{"compound": "rubidium vanadium oxide (RbVO2)", "space_group": "I-42d, no. 122", "method": "r2SCAN+rVV10", "mean atomic volume [A^3/atom]": 16.5}
{"compound": "LiMnSbSe4", "space_group": "I-4, no. 82", "method": "r²SCAN", "maximum local moment m_max [Bohr magnetons]": 4.29, "saturation magnetization [T]": 0.00, "FM stabilisation energy against the most favourable competing order [meV per magnetic atom]": -14.4}
{"compound": "barium nickel fluoride", "space_group": "Cmc21, no. 36", "method": "r²SCAN", "maximum local moment m_max [Bohr magnetons]": 1.68, "saturation magnetization [T]": 0.00, "FM stabilisation energy against the most favourable competing order [meV per magnetic atom]": -49, "experiment": "ordered moment 2 μB (for Ni, approximate; moments along b axis)"}
{"compound": "NdPS", "space_group": "Pnma, no. 62", "method": "r²SCAN", "mass density [g/cc]": 5.20, "energy above the lowest-energy combination of other phases [meV/atom]": -61}
{"compound": "KPbFe2O3F3", "space_group": "Pmc21", "method": "r2SCAN+U", "mean atomic volume [A^3/atom]": 12.8}
{"compound": "lithium bismuth oxide (LiBi3O6)", "space_group": "R3, no. 146", "method": "HSE06", "calculated minimum direct energy gap [eV]": 2.12}
{"compound": "LiBaMg intermetallic", "space_group": "P4122, no. 91", "method": "r²SCAN", "mean atomic volume [A^3/atom]": 35.0}
{"compound": "CdGeN2", "space_group": "Pmc21", "method": "HSEsol", "mean atomic volume [A^3/atom]": 12.7}
{"compound": "potassium barium manganese silicide (K5Ba2MnSi2)", "space_group": "Amm2, no. 38", "method": "r²SCAN", "formation energy [eV/atom]": -0.21}
{"compound": "RhPb2", "space_group": "Cmce", "method": "r²SCAN", "modulus of elasticity in shear [GPa]": 31, "modulus of elasticity in tension [GPa]": 82}
{"compound": "manganese iron sulfide (MnFe2S4)", "space_group": "R3m, no. 160", "method": "r2SCAN+rVV10", "magnetic moment per atom [μB per atom]": 0.65}
{"compound": "BiTeF", "space_group": "R3m, no. 160", "method": "r2SCAN+rVV10", "mean atomic volume [A^3/atom]": 26.9}
{"compound": "manganese bismuth selenide", "space_group": "C2/m, no. 12", "method": "r2SCAN+rVV10", "conduction band edge spin splitting [eV]": 0.00}
{"compound": "BaFe2O4", "space_group": "P21", "method": "r2SCAN+U", "mass density [g/cc]": 4.29, "energy above the lowest-energy combination of other phases [meV/atom]": 54, "experiment": "BaFe2O4 (hexagonal, P63/mmc): density 4.78 g/cm³ (298 K, X-ray)"}
{"compound": "vanadium molybdenum oxide (V2MoO8)", "space_group": "P21/m, no. 11", "method": "r2SCAN+rVV10", "calculated minimum direct energy gap [eV]": 1.94}
{"compound": "Hf3Ir5Cu intermetallic", "space_group": "P-62m, no. 189", "method": "r²SCAN", "calculated band gap [eV]": 0.00}
{"compound": "Eu2CdPb", "space_group": "Fm-3m", "method": "r²SCAN", "modulus of elasticity in shear [GPa]": 21.5, "modulus of elasticity in tension [GPa]": 54}
{"compound": "potassium thallium lead sulfide (KTlPb2S3)", "space_group": "Pm, no. 6", "method": "HSE06", "calculated band gap [eV]": 1.00}
{"compound": "KTaO3", "space_group": "Fd-3m", "method": "HSE06", "formation energy [eV/atom]": -2.72, "experiment": "KTaO3 (perovskite, Pm-3m): formation enthalpy -1408 kJ/mol (powder, calorimetry)"}
{"compound": "thorium manganese nickel germanide (ThMnNiGe2)", "space_group": "I-4m2, no. 119", "method": "r²SCAN", "mean atomic volume [A^3/atom]": 17.8}
{"compound": "cesium copper sulfide (CsCuS)", "space_group": "Cmcm, no. 63", "method": "PBEsol, Reuss's bound at 300 K", "PBEsol-calculated K_Reuss at room temperature [GPa]": 15.2}
{"compound": "VGeSb", "space_group": "P4/nmm", "method": "r²SCAN", "mean atomic volume [A^3/atom]": 17.3}
{"compound": "CaMnZnSb2", "space_group": "P-3m1", "method": "r2SCAN with spin-orbit coupling in second variation", "μ_orb of the most magnetic atom (r2SCAN) [Bohr magnetons]": 0.024}
{"compound": "Cu2MnTe2", "space_group": "C2/c", "method": "r2SCAN+rVV10", "formation energy [eV/atom]": -0.24}